DFT results

compound & space group & system & functional & remark & formation energy [eV per atom] & experimental value \\
\hline
tetragonal TaAl & P4/mmm, tetragonal & - & PBEsol & - & -0.2 & TaAl (phase not stated): formation enthalpy -19.2 kcal/mol (298 K) \\
CdI2-type hafnium diselenide & - & two-dimensional (2D) nanosheet, 1 layer thick & rSCAN & doubtful: it includes the strain energy of another functional's geometry & -1.5 & - \\
monoclinic zinc metastannate & C2/m, monoclinic & - & SevenNet-0+D3(BJ) (machine-learned potential) & - & -1.6 & - \\
tetragonal NiAg$_3$ & P4/mmm, tetragonal & - & PBE & doubtful: it includes the strain energy of another functional's geometry & 0.2 & - \\
hexagonal niobium diselenide & P6$_3$/mmc, hexagonal & - & PBE+D3(BJ) & - & -0.9 & - \\
tetragonal Li$_5$LaSi$_4$ & P4/m, tetragonal & - & MACE-MPA-0 (machine-learned potential) & - & -0.1 & - \\
tetragonal ordered ZnS$_{0.8}$Te$_{0.2}$ & I$\bar{4}$m2, tetragonal & - & LDA & doubtful: it includes the strain energy of another functional's geometry & -0.8 & - \\
hexagonal VWN$_2$ & P$\bar{6}$m2, hexagonal & - & PET-MAD-S 1.6 (machine-learned potential) & - & -0.9 & - \\
monoclinic Hf$_3$Zr$_3$N$_6$S$_2$O & Cm, monoclinic & - & MACE-MPA-0+D3(BJ) (machine-learned potential) & - & -1.9 & - \\
Sr2TiSnO6 & Fm-3m & - & PBEsol & - & -2.8 & - \\
hexagonal RbZnBr$_3$ & P6$_3$/mmc, hexagonal & - & PBEsol & - & -1.3 & - \\
monoclinic MgCdZn$_2$Sn$_2$O$_8$ & C2/m, monoclinic & - & LDA & - & -1.9 & - \\
rhombohedral AgInAsI & R3m, rhombohedral & - & LDA & - & -0.3 & - \\
CuS2 & Pa-3 & - & r2SCAN & - & -0.2 & - \\
Ga4TeSeS2 & - & sheet & PET-OMAD-S (machine-learned potential) & - & -0.5 & - \\
cubic cesium tin(IV) iodide & Fm$\bar{3}$m, cubic & - & revTPSS & - & -1.1 & - \\
tetragonal iron selenide & P4/nmm, tetragonal & - & revPBE & doubtful: it includes the strain energy of another functional's geometry & 0.0 & formation enthalpy -75.3 kJ/mol (298 K) \\
monoclinic Si$_2$C$_3$ & C2/m, monoclinic & - & LDA & doubtful: it includes the strain energy of another functional's geometry & 0.6 & - \\
orthorhombic Na$_2$Se$_2$S & Cmc2$_1$, orthorhombic & - & PET-OMat-S+D3(BJ) (machine-learned potential) & - & -0.7 & - \\
Li2PtF6 & P42/mnm & - & PBEsol & - & -2.1 & - \\
γ-Si3N4 & Fd-3m & - & r2SCAN & - & -1.2 & formation enthalpy -776 kJ/mol, or -1.149 eV/atom (powder, oxide melt drop solution calorimetry) \\
triclinic Al$_3$GaTeSeS$_2$ & P1, triclinic & - & SevenNet-l3i5 (machine-learned potential) & - & -0.6 & - \\
monoclinic ordered HfTe$_{1.5}$S$_{1.5}$ & Pm, monoclinic & - & r2SCAN+rVV10 & doubtful: it includes the strain energy of another functional's geometry & -1.0 & - \\
rhombohedral cadmium hafnate & R3c, rhombohedral & - & PBEsol & - & -2.5 & - \\
rhombohedral Sn$_3$GeSi$_4$C$_8$ & R3m, rhombohedral & - & PET-MAD-S 1.6 (machine-learned potential) & - & 0.3 & - \\
anti-K2NiF4-type Ca$_4$Bi$_2$O & - & - & r2SCAN & doubtful: it includes the strain energy of another functional's geometry & -1.7 & - \\
tetragonal ZrTaO$_4$ & I4$_1$md, tetragonal & - & SevenNet-0 (machine-learned potential) & - & -3.0 & - \\
orthorhombic Ag$_2$CuSn & Pmm2, orthorhombic & - & MACE-MPA-0 (machine-learned potential) & - & 0.0 & - \\
HfTa2C3 & Immm & - & PET-MAD-S 1.6 (machine-learned potential) & - & -0.9 & - \\
1T-HfS2 & P-3m1 & - & vdW-DF-cx & doubtful: it includes the strain energy of another functional's geometry & -1.8 & - \\
CdGeI4 & Pm & sheet, 1 layer & PBE+D3(BJ) & - & -0.7 & - \\
rhombohedral CdTlIn$_3$As$_4$Se & R3m, rhombohedral & - & MACE-MPA-0+D3(BJ) (machine-learned potential) & - & -0.2 & - \\